| compound | symmetry | case | measured | theory | remark | result |
|---|---|---|---|---|---|---|
| In<sub>2</sub>SrP<sub>2</sub> | R-3m | - | - | PBEsol+D3(BJ) | - | bulk elastic modulus 60 GPa |
| Ba2SnGe | C2 | - | - | DFT (LDA) | - | density of states within about 0.4 eV of the Fermi energy 0.473 states/eV per atom |
| Ag3Al5 | Amm2 | - | - | DFT-PBEsol | - | cell volume per atom 16 Å³/atom |
| ZnInPt<sub>2</sub> | Pmmm | - | - | DFT-PBEsol | - | cell volume per atom 16 Å³/atom |
| Bi<sub>3</sub>Al<sub>2</sub>Ga<sub>3</sub>Sb<sub>2</sub> | C2 | (001) biaxial strain, ε<sub>∥</sub> = +2.4%, ε<sub>⊥</sub> = 0 | - | SevenNet-l3i5 (machine-learned potential) | - | E<sub>strain</sub> 9.031 meV per atom; direction-averaged in-plane stress σ<sub>ip</sub> (positive for tension) 1.829 GPa |
| Sn3C2Ge | Imm2 | - | - | LAK | - | density of states within about 0.2 eV of the Fermi energy 0.026 states/eV per atom |
| MnCuCaGe<sub>2</sub> | I-4m2 | - | - | mBEEF | - | magnetic moment 0.8 μB per atom |
| rocksalt titanium(III) nitride | Fm-3m | ε<sub>biax</sub> = +1.5% in the (001) plane | - | DFT (LDA) | - | product of resistivity and electron mean free path in the ab plane 6.058 10⁻¹⁶ Ω m²; c-axis resistivity–mean free path product 5.855 10⁻¹⁶ Ω m²; E<sub>strain</sub> 9.207 meV per atom; direction-averaged in-plane stress σ<sub>ip</sub> (positive for tension) 10.67 GPa |
| ordered SbIn<sub>0.5</sub>Ga<sub>0.5</sub>S<sub>3</sub> | R3 | - | - | DFT-r2SCAN | doubtful: the cell and its end members may not have kept one structure | energy relative to the composition-weighted average of SbInS<sub>3</sub> and SbGaS<sub>3</sub> in their R3c forms 5.620 meV per atom |
| calcium pyrotantalate | C2/m | - | - | r2SCAN+D3(BJ) | - | average electronic part of the relative permittivity 3.211; directionally averaged long-wavelength refractive index 1.792 |
| HgNiBa<sub>2</sub> | R3m | - | - | DFT-HSE06 | - | formation energy per atom -0.2 eV/atom |
| Ti<sub>3</sub>Si<sub>2</sub> | P4/mbm | - | - | HISS | - | cell volume per atom 15 Å³/atom |
| BiTlK<sub>2</sub>I<sub>4</sub>Br<sub>2</sub> | P1 | - | - | MACE-MPA-0+D3(BJ) (machine-learned potential) | - | cell volume per atom 44 Å³/atom |
| Ni<sub>5</sub>Hf | Cmmm | - | - | DFT-r2SCAN | - | formation energy per atom -0.2 eV/atom |
| AlZnMgCa | F-43m | at p = 6 GPa | - | DFT-HSE06 | - | cell volume per atom 19 Å³/atom |
| GaZnY | P6<sub>3</sub>mc | at p = 8 GPa | - | DFT-r2SCAN | - | unit-cell parameter a 4.282 Å; length of lattice vector c 6.932 Å; mass per unit volume 6.761 g cm⁻³; mean nearest-neighbour distance 2.638 Å; shortest Y nearest-neighbour distance 2.880 Å; maximum first-shell bond length around yttrium 3.466 Å |
| Zn<sub>3</sub>Cu<sub>2</sub>O<sub>5</sub> | R3m | with the lattice vectors of Cd<sub>2</sub>Zn<sub>3</sub>O<sub>5</sub> | - | DFT (LDA) | - | density of states within about 0.2 eV of the Fermi energy 0.655 states/eV per atom |
| ZnGaAsS | R3m | on the lattice of CdGaAsS | - | HISS | - | calculated E<sub>g</sub>^dir 1.662 eV |
| Zn<sub>2</sub>BeTe<sub>3</sub> | P3m1 | - | - | DFT-PBEsol | - | cell volume per atom 26 Å³/atom |
| bismuth antimonate | Cm | - | BiSbO4 (C2/c): static permittivity 20.1 (powder, dielectric measurement at 1 MHz) | DFT-r2SCAN | - | ε<sub>s</sub> 15 |
| TiCu<sub>2</sub>BaS<sub>3</sub>Se | P1 | - | - | DFT-r2SCAN | doubtful | average electronic part of the relative permittivity 7.348; directionally averaged long-wavelength refractive index 2.711 |
| Al<sub>2</sub>Co<sub>3</sub>Si | P4/mmm | - | - | DFT-HSE06 | - | calculated band gap 0.0 eV |
| Ga<sub>4</sub>Mg<sub>2</sub>Ca | I4/mmm | - | - | BEEF-vdW | - | formation energy per atom -0.2 eV/atom |
| SnPb<sub>2</sub>MgSe<sub>4</sub> | C2/m | - | - | DFT-PBEsol | - | Debye temperature from elastic constants 226.1 K |